Calculated properties

SrCaZrPbO6 [#146]; SevenNet-0 (machine-learned potential); elastic constant C44 55.27 GPa; highest zone-centre vibration of the computed cell 656.3 cm⁻¹; Poisson's ratio (Hill average) 0.298; longitudinal speed of sound in a polycrystal 5.616 km/s; transverse speed of sound in a polycrystal 3.013 km/s; elastic Debye temperature 409.9 K
TaAu2 [#139]; HSE06; density of states within about 0.2 eV of the Fermi level 0.475 states/eV per atom; mean Fermi velocity 5.139 10⁵ m/s
InP [P42/mnm]; r2SCAN; energy relative to the zinc blende structure 71.72 meV/atom
MgCd3S4 [#156]; DD-r²SCANH; calculated band gap 3.2 eV
Ba2LuPO6 [#225], +1.6% (001) biaxial strain; PET-MAD-S 1.6 (machine-learned potential); energy relative to the unstrained cell 6.219 meV/atom; mean in-plane stress, positive in tension 4.828 GPa
Y2PdAg [#123], +2% (110) biaxial strain; PET-OMat-S (machine-learned potential); lowest optical phonon at the zone centre (negative if imaginary) 67.93 cm⁻¹
Lu2Ga2SiGe3O14 [#12]; r2SCAN; mean electron effective mass 0.33 electron masses
In4BiSb3 [#215], +0.8% [001] uniaxial strain; r2SCAN; energy relative to the unstrained cell 0.215 meV/atom; uniaxial stress, positive in tension 0.272 GPa
Sr2TeI2 [#164], +1% (0001) biaxial strain; LDA; volume 39 Å³ per atom
rock-salt niobium carbide [#225], shear strain of +5.4% between the [110] and [001] directions; PBEsol+DMFT; calculated band gap 0.0 eV [experimental value: unstrained NbC (NaCl type, Fm-3m): band gap = 0 eV (a metal, no gap)]
magnesium metasilicate [#155]; PBEsol; mean electron effective mass 0.38 electron masses
TiNiGe [F-43m], on the lattice of TiNiSn; PBEsol; mean distance to the nearest neighbour 2.542 Å; mean distance from the Ge site to its 4 nearest neighbours 2.542 Å
Cd3ZnTe4 [#25]; MACE-MPA-0 (machine-learned potential); bulk modulus 36 GPa
Cd3ZnSe4 [#215], at 10 GPa; PBEsol; calculated smallest direct gap 0.945 eV
KRbAg2ZrTe4 [#3]; SevenNet-l3i5 (machine-learned potential) (remark: without LO-TO splitting); highest zone-center phonon frequency 214 cm⁻¹
AgI [Fm-3m]; GFN1-xTB (tight binding); volume 29 Å³ per atom [experimental value: AgI (P6mm): volume = 34.45 Å³/atom (diffraction)]